Q: What does r²SCAN give for SrCaAg2F8 in I422, No. 97?
A: The unit-cell edge length a is 5.651 Å, the unit cell dimension c is 10.95 Å, the ρ is 4.707 g cm⁻³ and the mean nearest-neighbour (NN) spacing is 2.155 Å.

Q: What does r²SCAN give for Fe5CoGa2 in Pbam, No. 55?
A: The unit-cell edge length a is 5.157 Å, the b is 10.32 Å, the unit cell dimension c is 3.628 Å, the ρ is 8.211 g cm⁻³ and the mean nearest-neighbour (NN) spacing is 2.556 Å.

Task: estimate the r²SCAN result for Co3Si in P63/mmc (-3% uniaxial strain along [1-100]).
Answer: unit-cell edge length a 4.796 Å, unit cell dimension c 3.931 Å, ρ 8.517 g cm⁻³, mean nearest-neighbour (NN) spacing 2.392 Å, minimum first-shell distance around Co 2.391 Å and largest Co–ligand distance in the first coordination shell 2.475 Å
Measurements on unstrained Co3Si (P63/mmc) find a = 4.98, c = 4.07 Å (powder).

Task: estimate the r2SCAN+D3(BJ) result for SiS2 in P6322.
Answer: unit-cell edge length a 5.907 Å, unit cell dimension c 11.01 Å, ρ 1.841 g cm⁻³, mean nearest-neighbour (NN) spacing 2.115 Å and minimum Si–neighbor distance d_min 2.100 Å
Experimentally, SiS2 (orthorhombic, Ibam) has a density of 2.04 g/cm³.

Q: What does r²SCAN give for Ag2Cu3Al5 in Cm, No. 8 ((100) plane strained biaxially by -2.4%)?
A: The unit-cell edge length a is 12.53 Å, the b is 4.043 Å, the unit cell dimension c is 7.047 Å, the ρ is 6.108 g cm⁻³, the mean nearest-neighbour (NN) spacing is 2.472 Å and the minimum first-shell distance around Al is 2.399 Å.

Q: What does HSE06 give for In3AlGaP2As3 in Pm (-2.4% uniaxial strain along [001])?
A: The unit-cell edge length a is 7.177 Å, the b is 4.164 Å, the unit cell dimension c is 16.70 Å, the ρ is 4.884 g cm⁻³, the mean nearest-neighbour (NN) spacing is 2.481 Å and the minimum first-shell distance around Al is 2.418 Å.

Task: estimate the r²SCAN result for BaPdSn3 in I4mm, No. 107.
Answer: unit-cell edge length a 4.920 Å, unit cell dimension c 11.28 Å, ρ 7.297 g cm⁻³ and mean nearest-neighbour (NN) spacing 2.873 Å
In experiments on it, a = 4.879 Å (X-ray powder diffraction).

Task: estimate the r²SCAN result for Mg2Zn3O5 in Imm2, No. 44.
Answer: unit-cell edge length a 3.236 Å, b 16.15 Å, unit cell dimension c 4.526 Å, ρ 4.559 g cm⁻³, mean nearest-neighbour (NN) spacing 1.966 Å and minimum first-shell distance around Mg 1.960 Å

Q: What does PBEsol give for FePd2Ni5 in I4/mmm (at 3 GPa)?
A: The unit-cell edge length a is 3.628 Å, the unit cell dimension c is 13.93 Å, the ρ is 10.19 g cm⁻³, the mean nearest-neighbour (NN) spacing is 2.461 Å, the minimum first-shell distance around Fe is 2.427 Å and the largest Fe–ligand distance in the first coordination shell is 2.565 Å.

Q: What does PBEsol give for UFeGa in P-62m, No. 189 (+0.8% axial strain in the [0001] direction)?
A: The unit-cell edge length a is 6.411 Å, the unit cell dimension c is 3.947 Å, the ρ is 12.89 g cm⁻³, the mean nearest-neighbour (NN) spacing is 2.569 Å, the minimum first-shell distance around Fe is 2.488 Å and the largest Fe–ligand distance in the first coordination shell is 2.749 Å.
In the lab, unstrained UFeGa (Fe2P type, P-62m) shows a = 6.725 Å.

Task: estimate the r2SCAN+D3(BJ) result for Te2O3F2 in P-1, No. 2.
Answer: unit-cell edge length a 5.068 Å, b 6.215 Å, unit cell dimension c 6.823 Å, ρ 5.721 g cm⁻³, mean nearest-neighbour (NN) spacing 1.918 Å and minimum first-shell distance around Te 1.886 Å
When it is measured, a = 5.153, b = 6.257, c = 6.888 Å (single crystal, single-crystal X-ray diffraction, on the paper's own axes).

Task: estimate the r²SCAN result for Ti2Zr2O in P4/mmm (+0.8% biaxial strain in the (110) plane).
Answer: unit-cell edge length a 4.526 Å, unit cell dimension c 4.114 Å, ρ 5.797 g cm⁻³, mean nearest-neighbour (NN) spacing 2.340 Å, minimum first-shell distance around Zr 2.263 Å and largest Zr–ligand distance in the first coordination shell 2.263 Å